GaAs (gallium arsenide), +3% uniaxial strain along [001] | GLLB-SC | computed VBM–CBM gap 0.63 eV; vs experiment: unstrained GaAs (sphalerite, F-43m): band gap 1.43 eV (at Γ)
hexagonal La2O2S (P-3m1) | AM05 | computed VBM–CBM gap 3.01 eV
AlB2P2As (No. 119) | HSE06@PBE | computed VBM–CBM gap 1.27 eV
B1 sodium fluoride | PBEsol | computed VBM–CBM gap 6.18 eV; vs experiment: band gap 11.5 eV (approximate)
Pt5Li (No. 191) | r2SCAN | computed VBM–CBM gap 0.00 eV
AlWZrC (No. 187) | revPBE | computed VBM–CBM gap 0.00 eV
zinc-blende mercury selenide (No. 216) | B3LYP | computed VBM–CBM gap 0.00 eV; vs experiment: band gap 0.0 eV (zero-gap material)
Ta2CoNi (Pmmm), on the lattice of W2CoNi | PBEsol | computed VBM–CBM gap 0.00 eV
AlAs (aluminum arsenide), -1.6% uniaxial strain along [001] | GW (G0W0@PBE) | computed VBM–CBM gap 1.87 eV; vs experiment: unstrained AlAs (zincblende, F-43m): band gap 2.15 eV (300 K, indirect, excitonic gap, photoluminescence)
ZnSe (zinc selenide), +2% biaxial strain in the (001) plane | PBE | computed VBM–CBM gap 0.97 eV; vs experiment: unstrained ZnSe (F-43m): band gap 2.82 eV
Ba2N (R-3m) | PBEsol | computed VBM–CBM gap 0.00 eV; vs experiment: band gap 0 eV (metallic, no gap)
beta-cristobalite SiO2 (I-42d), +0.75% biaxial strain in the (001) plane | HSE06@PBE | computed VBM–CBM gap 7.67 eV; vs experiment: unstrained SiO2 (quartz, P3121): band gap 9.0 eV (approximate)
CsAu (cesium auride) (No. 221), at 4.5 GPa | PBE0 | computed VBM–CBM gap 1.46 eV; vs experiment: CsAu (Pm-3m) at ambient pressure: optical gap 2.6 eV (optical absorption)
wurtzite GaN (P63mc), +1.5% biaxial strain in the (0001) plane, other dimensions held | HSE06@PBE | computed VBM–CBM gap 2.95 eV; vs experiment: unstrained GaN (wurtzite, P63mc): band gap 3.5 eV (300 K)
MgCu2-type W2Zr, +1% biaxial strain in the (110) plane | rev-vdW-DF2 | computed VBM–CBM gap 0.00 eV; vs experiment: unstrained W2Zr (Fd-3m): band gap 0 eV (a metal, no gap)
Zn3Li (No. 194) | revTPSS | computed VBM–CBM gap 0.00 eV